First-principles data

Crystal; Space group; Theory; Remark; Result; measured
Fe2Na3S4; Cm; r2SCAN+rVV10; -; "highest magnetic moment on any atom 3.32 μB; spontaneous magnetization 0.00 T"; -
YCo9Si4; I4/mcm; r²SCAN; the magnetic order is undecided; "highest magnetic moment on any atom 1.65 μB; spontaneous magnetization 0.70 T; absolute value of the spin polarization at EF 58 %"; saturation moment per atom = 0.1143 μB (polycrystal, 2 K, magnetisation)
NiFe3P2; Pmn2_1; GGA-PBE; -; "highest magnetic moment on any atom 1.67 μB; spontaneous magnetization 0.70 T; absolute value of the spin polarization at EF 11 %; energy gain of the FM state over the most stable alternative spin configuration 14 meV per magnetic atom"; -
A15 V3Ga; Pm-3n; r²SCAN; -; "highest magnetic moment on any atom 1.19 μB; spontaneous magnetization 0.00 T; absolute value of the spin polarization at EF 0.0 %; energy gain of the FM state over the most stable alternative spin configuration -24 meV per magnetic atom"; -
AlIr4Fe3; P-3m1; r²SCAN; the magnetic order is undecided; "highest magnetic moment on any atom 3.40 μB; absolute value of the spin polarization at EF 8 %; energy gain of the FM state over the most stable alternative spin configuration -128 meV per magnetic atom"; -
MnCdS2; R3m; r²SCAN; -; "highest magnetic moment on any atom 4.20 μB; spontaneous magnetization 0.00 T; energy gain of the FM state over the most stable alternative spin configuration -82 meV per magnetic atom"; -
SnRh4Mn3; I4/mmm; r²SCAN; -; "highest magnetic moment on any atom 3.96 μB; spontaneous magnetization 1.36 T; absolute value of the spin polarization at EF 45 %; energy gain of the FM state over the most stable alternative spin configuration 45.8 meV per magnetic atom"; -
FeMnS2; Pmn2_1; r²SCAN; -; "highest magnetic moment on any atom 4.05 μB; spontaneous magnetization 0.00 T; energy gain of the FM state over the most stable alternative spin configuration -210 meV per magnetic atom"; -
AlBe4Ti; F-43m; r²SCAN; -; "highest magnetic moment on any atom 0.77 μB; spontaneous magnetization 0.23 T; absolute value of the spin polarization at EF 77 %; energy gain of the FM state over the most stable alternative spin configuration 21 meV per magnetic atom"; -
FeSr2As2; Ibam; r2SCAN+rVV10; -; "highest magnetic moment on any atom 3.18 μB; spontaneous magnetization 0.00 T; energy gain of the FM state over the most stable alternative spin configuration -15.1 meV per magnetic atom"; -
CoKAs; P4/nmm; r²SCAN; -; "highest magnetic moment on any atom 0.95 μB; spontaneous magnetization 0.00 T; absolute value of the spin polarization at EF 0.0 %; energy gain of the FM state over the most stable alternative spin configuration -24.9 meV per magnetic atom"; -
FeNiLiO3; P3m1; r²SCAN; -; "highest magnetic moment on any atom 3.77 μB; spontaneous magnetization 0.00 T; energy gain of the FM state over the most stable alternative spin configuration -74 meV per magnetic atom"; -
MgEu3; Immm; r²SCAN; -; "highest magnetic moment on any atom 7.23 μB; spontaneous magnetization 1.85 T; absolute value of the spin polarization at EF 26 %; energy gain of the FM state over the most stable alternative spin configuration 26 meV per magnetic atom"; -
VFe2NiO6; Pc; r²SCAN; -; "highest magnetic moment on any atom 3.71 μB; energy gain of the FM state over the most stable alternative spin configuration -155.6 meV per magnetic atom"; -
Co3SiH; I4/mcm; r²SCAN; the magnetic order is undecided; "highest magnetic moment on any atom 0.93 μB; spontaneous magnetization 0.57 T; absolute value of the spin polarization at EF 49 %; energy gain of the FM state over the most stable alternative spin configuration 4 meV per magnetic atom"; -
Mo2KCl7; C2; r²SCAN; -; "highest magnetic moment on any atom 1.70 μB; spontaneous magnetization 0.00 T"; -
AlFeMnB2; Amm2; GGA-PBE; -; "highest magnetic moment on any atom 1.36 μB; spontaneous magnetization 0.00 T; absolute value of the spin polarization at EF 0.0 %; energy gain of the FM state over the most stable alternative spin configuration -12 meV per magnetic atom"; -
TaTiU2N6; C2/m; r²SCAN; the magnetic order is undecided; "highest magnetic moment on any atom 0.79 μB; spontaneous magnetization 0.00 T; absolute value of the spin polarization at EF 0.0 %; energy gain of the FM state over the most stable alternative spin configuration -2 meV per magnetic atom"; -
SnCo5Fe2Mn2; R-3m; GGA-PBE; -; "highest magnetic moment on any atom 3.06 μB; spontaneous magnetization 1.78 T; absolute value of the spin polarization at EF 90 %; energy gain of the FM state over the most stable alternative spin configuration 153 meV per magnetic atom"; -
Ni5Sc; P6/mmm; r²SCAN; -; "highest magnetic moment on any atom 0.52 μB; spontaneous magnetization 0.30 T; absolute value of the spin polarization at EF 50 %; energy gain of the FM state over the most stable alternative spin configuration 27 meV per magnetic atom"; -
Ir6Mn6Nb; Cmcm; r²SCAN; -; "highest magnetic moment on any atom 3.76 μB; spontaneous magnetization 0.00 T; absolute value of the spin polarization at EF 14 %; energy gain of the FM state over the most stable alternative spin configuration -416 meV per magnetic atom"; -
Eu2ReH7; Fmm2; r²SCAN; -; "highest magnetic moment on any atom 6.63 μB; spontaneous magnetization 1.40 T; energy gain of the FM state over the most stable alternative spin configuration 12 meV per magnetic atom"; -
Ti2RaOTe2; P4/mmm; r²SCAN; -; "highest magnetic moment on any atom 0.85 μB; spontaneous magnetization 0.00 T; absolute value of the spin polarization at EF 0.0 %; energy gain of the FM state over the most stable alternative spin configuration -135 meV per magnetic atom"; -
Os4GdGeSi; Cmmm; r²SCAN; -; "highest magnetic moment on any atom 7.05 μB; spontaneous magnetization 0.00 T; absolute value of the spin polarization at EF 2 %"; -